Task: estimate the PBEsol result for an In2MgTi(211) slab (P4/mmm).
Answer: work function 4.0 eV

Q: What does HSE06 give for HfTe4 (P2_1/m)?
A: The calculated minimum direct band gap is 0.75 eV.

Q: What does PBEsol give for a CuSb2Y(102) slab (P4/nmm)?
A: The work function is 4.1 eV.

Task: estimate the r2SCAN result for Mg2Zn3Se5 (C2) (temperature: 300, grain: 20).
Answer: r2SCAN Boltzmann-transport lattice thermal conductivity κl along the best-conducting direction at room temperature 13.52 W/m-K, isotopically pure average lattice thermal conductivity at room temperature (r2SCAN, BTE) 12.70 W/m-K, 4ph scattering rate Γ_4ph normalised by the total rate for heat-carrying modes at room temperature (BTE with r2SCAN force constants) 13.2 %, phonon MFP at 50% of cumulative κL at room temperature from the Boltzmann transport equation with r2SCAN 171.5 nm, lattice thermal conductivity along the a axis at room temperature from the Boltzmann transport equation with r2SCAN 11.44 W/m-K and lattice thermal conductivity along the b axis at room temperature (BTE, r2SCAN) 11.76 W/m-K

Task: estimate the r2SCAN+rVV10 result for a double perovskite tricalcium tungstate(11-1) slab.
Answer: surface energy 1.4 J/m^2

Task: estimate the r2SCAN, from the optical spectrum result for IrTe2 (P-3m1).
Answer: ħω_p (Drude) 5.03 eV
As measured, it has a plasma energy of 4.84 eV (single crystal, in the basal plane, 300 K, reflectance).

Q: What does strained cells' levels (r2SCAN, without spin-orbit coupling) give for S2Sc2Se (C2/m) (temperature: 300, bands: hse06, carriers: holes, doping: 19)?
A: The hole deformation potential Ξh is 2.0 eV.

Task: estimate the PBEsol result for CaNb2Tc3 (P4/mmm).
Answer: K0 142 GPa

Task: estimate the r2SCAN result for YMoN2 (Pnma).
Answer: K0 225 GPa

Q: What does HSE06 give for Na2Zn2O3 (P21/c)?
A: The calculated energy band gap is 2.7 eV.

Q: What does r2SCAN give for a CaPr2Sn2(301) slab (P4/mbm)?
A: The surface energy is 1.0 J/m^2.

Task: estimate the r2SCAN+D4 result for I2Sc2Te (R-3m).
Answer: total magnetic moment per atom 0.0 μB per atom

Task: estimate the r2SCAN result for B3Cd4NdO10 (Cm).
Answer: crystal density 5.93 g/cm^3 and signed distance to the hull of all other phases (positive above) 14 meV atom⁻¹

Q: What does r2SCAN+rVV10 give for Cu2HgSe3SnTe (Cm)?
A: The total magnetic moment per atom is 0.0 μB per atom.

Q: What does HSE06+D3 give for CuLuS2 (P3m1)?
A: The total magnetic moment per atom is 0.0 μB per atom.

Q: What does r2SCAN+rVV10 give for LuYO2(O2) (Cm)?
A: The total magnetic moment per atom is 0.0 μB per atom.

Q: What does r2SCAN give for La2Ni3Si4Zn (P-4m2)?
A: The hyperbolic bandwidth is 0.00 eV, the CIELAB chroma is 1, the perceptual lightness L* is 72, the a* (+ red, − green) is 1, the CIE b* is 0.0 and the lowest principal plasma energy is 3.98 eV.

Task: estimate the r2SCAN result for DyAs (dysprosium arsenide) (Fm-3m).
Answer: E_form -1.8 eV atom⁻¹
In experiments on DyAs (Fm-3m), the formation enthalpy is -78.1 kcal/mol, or -1.69 eV/atom (NaCl structure).

Task: estimate the a learned potential, Reuss's bound at 300 K, on a structure that the potential relaxed and DFT didn't result for V3Cr2B6 (Cmmm).
Answer: Reuss bulk modulus at room temperature from a machine-learning interatomic potential 272.6 GPa

Task: estimate the r2SCAN+DMFT at 600 K with a fixed double counting, paramagnetic, with an assumed rate for phonons result for Al2CHoMn2 (P4/mmm).
Answer: DMFT resistivity at 600 K 139 micro-ohm cm

Q: What does Boltzmann equation in r2SCAN give for BiErO3 (Pnma) (temperature: 300)?
A: The average lattice thermal conductivity at room temperature from the Boltzmann transport equation with r2SCAN is 4.84 W/m-K, the minimum over directions of the r2SCAN lattice thermal conductivity (LTC) at room temperature is 4.57 W/m-K, the κph anisotropy (most conductive over least conductive direction) at room temperature in r2SCAN is 1.13, the mean phonon Γ/ω (r2SCAN, 300 K) is 2.4 % and the proportion of κL due to wave-like phonon tunnelling at room temperature (Boltzmann equation, r2SCAN) is 7.54 %.

Task: estimate the r2SCAN+rVV10 result for the (20-21) surface of 1T-MoS2 (P-3m1) (remark: perhaps lowered by a distortion).
Answer: surface energy 0.4 J/m^2

Task: estimate the r2SCAN result for Y4O4S3 (Amm2).
Answer: r2SCAN-calculated ε_inf 5.47

Task: estimate the r2SCAN result for a GaO6TeY(11-24) slab (P-31c).
Answer: surface energy 1.3 J/m^2